compound, space group, case, method, remark, highest zone-center phonon frequency [cm-1], experimental value
Mo₂Se₂TeS, -, "ultrathin sheet, under an in-plane biaxial strain of +0.75%", CHGNet 0.3.0 (machine-learned potential), without LO-TO splitting, 257, -
high-temperature tetragonal NbPO₅, -, "under biaxial strain of -3% in the (001) plane, other dimensions fixed", PBE, without LO-TO splitting, 1205, -
BiSbSe₃, "Cm, No. 8", -, PET-MAD-S 1.6+D3(BJ) (machine-learned potential), without LO-TO splitting, 199, -
GeSi₂, "P3̄m1, No. 164", -2% isotropic strain within the (0001) plane, GFN1-xTB (tight binding), without LO-TO splitting, 465, -
C₂Si, "P3m1, No. 156", -, non-SCC DFTB (tight binding), without LO-TO splitting, 1138, -
Ba₃ZrNb₂O₉, "P3̄m1, No. 164", -, MACE-MPA-0 (machine-learned potential), without LO-TO splitting, 563, -
NaSb, P4/mmm, on the lattice of NaBi, PBEsol, without LO-TO splitting, 150, -
Al4AsSb3, R3m, "+3% biaxial strain in the (0001) plane, other dimensions held", PET-OMat-S+D3(BJ) (machine-learned potential), without LO-TO splitting, 344, -
SbF₃, "Pm3̄m, No. 221", -, LDA, doubtful; without LO-TO splitting, 155, -
SnGeC₁₄, "P4̄m2, No. 115", -, GFN1-xTB (tight binding), without LO-TO splitting, 1299, -
InTe, -, ultrathin sheet, PBEsol, without LO-TO splitting, 206, -
ZrWN₂, "P3̄m1, No. 164", -, PET-OMat-S (machine-learned potential), without LO-TO splitting, 756, -
antiferrodistortive SrTiO₃, -, "[001] axis strained by +2%, remaining dimensions unchanged", PBEsol, without LO-TO splitting, 795, "unstrained SrTiO3 (cubic perovskite, Pm-3m): highest zone-centre phonon 546 cm⁻¹ (earlier experimental reports)"
Hg₅STe₄, "R3m, No. 160", -, Stillinger-Weber (force field), without LO-TO splitting, 312, -
NbSe₂, -, ultrathin sheet, PBE, without LO-TO splitting, 282, -
NbZr3O8, Pmm2, -, PBE, without LO-TO splitting, 671, -
LaCuOSe, P4/nmm, +3% biaxial strain in the (001) plane, PBEsol, without LO-TO splitting, 412, -
W₃Mo₂CrN₆, "C2/m, No. 12", -, MACE-MPA-0 (machine-learned potential), without LO-TO splitting, 621, -
FeS2, Pnnm, on the lattice of FeSe2, r2SCAN, without LO-TO splitting, 330, "unstrained FeS2 (pyrite, cubic, Pa-3): highest zone-centre phonon 430 cm⁻¹ (single crystal, 300 K, micro-Raman)"
Pd₈In₃Sn, "P6̄m2, No. 187", -, MACE-MPA-0 (machine-learned potential), without LO-TO splitting, 184, -
SiGe, "R3m, No. 160", "under biaxial strain of +1% in the (0001) plane, other dimensions fixed", PBEsol, without LO-TO splitting, 449, "Si0.5Ge0.5 (diamond-type random alloy, Fd-3m): highest zone-centre phonon 490 cm⁻¹ (film, 300 K, Raman scattering)"
TiGeO₄, "P4̄2₁m, No. 113", lattice parameters set to HfGeO₄ values, PBEsol, without LO-TO splitting, 698, -
zinc-blende AlAs, F-43m, +0.5% biaxial strain in the (001) plane, WC, without LO-TO splitting, 352, "unstrained AlAs (zinc blende, F-43m): highest zone-centre phonon 363 cm⁻¹ (Raman)"
NiAs-type MnSe, P63/mmc, +0.5% uniaxial strain along [1-100], PBE, without LO-TO splitting, 194, -